DFT results

Compound, Space group, Theory, Result, observed
HfSeTa, P4/nmm, optB86b-vdW, density ρ 12.26 g cm⁻³; energy above the lowest-energy combination of other phases 405 meV per atom; DOS at the Fermi level 0.70 per eV per atom, -
MgSO4, Pnma, r²SCAN, bulk modulus 77 GPa, MgSO4 (Cmcm): bulk modulus 64.11 GPa (neutron powder diffraction to 6.4 GPa at room temperature)
GdSb2, Cmce, r2SCAN+rVV10, total magnetic moment per atom 0.00 μ_B/atom, -
zircon-type yttrium chromate(V), -, r2SCAN+U, shear modulus of elasticity 50 GPa; Young's modulus 134 GPa, -